Calculated properties

SevenNet-l3i5 (machine-learned potential) run on La2LuAlO6 (space group R-3) (remark: doubtful: the cell is unstable against strain in DFT) finished: G_Hill = 61.24 GPa, Young's modulus (Voigt–Reuss–Hill average) = 162.8 GPa, elastic stiffness coefficient c11 = 271.1 GPa, elastic stiffness coefficient c12 = 125.7 GPa, elastic stiffness coefficient c13 = 97.73 GPa, elastic stiffness coefficient c33 = 250.9 GPa
r2SCAN+D4 run on As₂S₃ (space group C2/m) finished: V/N = 22.0 Å^3/atom; vs lab value: As2S3 (P21/c): volume = 23.14 Å³/atom (diffraction)
DFT-r2SCAN run on RuSi₂ (space group Fm3̄m) finished: V/N = 15.0 Å^3/atom
MACE-MPA-0 (machine-learned potential) run on Ba₂GaTaO₆ (space group P4/mmm), (100) plane strained biaxially by +2.4% finished: lowest Γ-point phonon frequency excluding acoustic modes (imaginary reported as negative) = -128.0 cm^-1
DFT-PBE run on Y2OTe2 (space group P-6m2), -1% uniaxial strain along [0001] finished: strain-induced change in total energy = 1.383 meV atom⁻¹, uniaxial stress (+ tensile, − compressive) = -1.622 GPa
MACE-MPA-0 (machine-learned potential) run on HfGe₂TaO₈ (space group C222) finished: lowest Γ-point phonon frequency excluding acoustic modes (imaginary reported as negative) = 70.73 cm^-1
DFT-PBE run on TiNiCuAl (space group P4mm) finished: a-axis lattice constant = 2.878 Å, c-axis length = 6.477 Å, crystal density = 6.100 g/cm³, average nearest-neighbor distance = 2.543 Å, distance from aluminum to the closest atom in its first coordination shell = 2.495 Å, distance from Al to its farthest first-shell neighbor = 2.566 Å
DFT-r2SCAN run on TaNbN₂ (space group P3m1), in the TaWN₂ lattice finished: D(E) averaged from about 0.2 eV below to about 0.2 eV above EF = 0.200 states/eV per atom, avg. Fermi velocity vF = 2.656 10⁵ m/s
PET-OMAD-S (machine-learned potential) run on Ge3Sn (space group P-4m2), +2.4% uniaxial strain along [110], other dimensions held finished: strain-induced change in total energy = 3.744 meV atom⁻¹, uniaxial stress (+ tensile, − compressive) = 1.943 GPa
PET-OMat-S (machine-learned potential) run on ScGaAl6N8 (space group C2/m), -0.75% biaxial strain in the (100) plane finished: V/N = 9.0 Å^3/atom
DFT-HSE06 run on Pb₂TiZrO₆ (space group I4mm) finished: theoretical minimum direct band gap = 4.053 eV
DFT (LDA) run on In₂AlSb₃ (space group P3m1), +2% axial strain along [112̄0] at fixed cross-section (remark: doubtful: the gap is so narrow that the bands may be crossed or inverted) finished: theoretical electronic band gap = 0.09 eV
DFT-PBEsol run on NbRu4MoC6 (space group P-6m2), +4.5% uniaxial strain along [0001], other dimensions held finished: average nearest-neighbor distance = 2.173 Å, distance from ruthenium to the closest atom in its first coordination shell = 2.149 Å, distance from Ru to its farthest first-shell neighbor = 2.229 Å
SevenNet-l3i5 (machine-learned potential) run on Cr₂PbGeI₂, two-dimensional crystal finished: E_f = 0.08 eV/atom
DFT-PBEsol run on Y₆ScAlN₈ (space group C2/m) finished: G_Hill = 115.1 GPa, Young's modulus (Voigt–Reuss–Hill average) = 284.2 GPa
DFT-PBE run on Mo3Sb2 (space group R-3m) finished: D(E) averaged from about 0.2 eV below to about 0.2 eV above EF = 0.763 states/eV per atom
DFT-PBEsol run on Na₉Ga₄ (space group Cmcm), (001) plane strained biaxially by +2% finished: V/N = 26.8 Å^3/atom
BLYP run on hawleyite (CdS) finished: bulk modulus B0 = 47 GPa; vs lab value: CdS (hexagonal, P63mc): bulk modulus = 59 GPa (293 K, polycrystal average from single-crystal data)
MACE-MPA-0 (machine-learned potential) run on SnSi₃Ge₄ (space group Pmm2) finished: V/N = 23.3 Å^3/atom
DFT-HSE06 run on GeHf3O8 (space group C2) finished: theoretical minimum direct band gap = 5.977 eV
DFT-PBEsol run on Rh (space group Fm-3m) finished: elastic stiffness coefficient c44 = 214.8 GPa, νH = 0.251, longitudinal acoustic velocity (polycrystalline average) = 6.488 km/s, speed of sound (shear waves, polycrystal) = 3.741 km/s, Debye temperature (elastic) = 519.4 K; vs lab value: C44 = 184 GPa (single crystal), Poisson's ratio = 0.27, longitudinal speed of sound = 6194 m/s, or 6.194 km/s (fcc), transverse speed of sound = 3.64 km/s (polycrystal), Debye temperature = 500 K (fcc, calorimetric, low-temperature limit)
MACE-MPA-0 (machine-learned potential) run on Be₃CdS₂Te₂ (space group R3m), in the Be₃ZnS₂Te₂ lattice finished: G_Hill = 27.16 GPa, Young's modulus (Voigt–Reuss–Hill average) = 72.57 GPa, elastic stiffness coefficient c11 = 112.4 GPa, elastic stiffness coefficient c12 = 55.29 GPa, elastic stiffness coefficient c13 = 47.23 GPa, elastic stiffness coefficient c33 = 140.2 GPa
DFT-PBEsol run on FePd (space group P6₃/mmc), under biaxial strain of +2% in the (0001) plane, other dimensions fixed finished: average nearest-neighbor distance = 2.657 Å, distance from iron to the closest atom in its first coordination shell = 2.657 Å, distance from Fe to its farthest first-shell neighbor = 2.727 Å
MACE-MPA-0 (machine-learned potential) run on Hg₂SeTe (space group P4̄m2), in the Cd₂SeTe lattice finished: lowest Γ-point phonon frequency excluding acoustic modes (imaginary reported as negative) = 19.20 cm^-1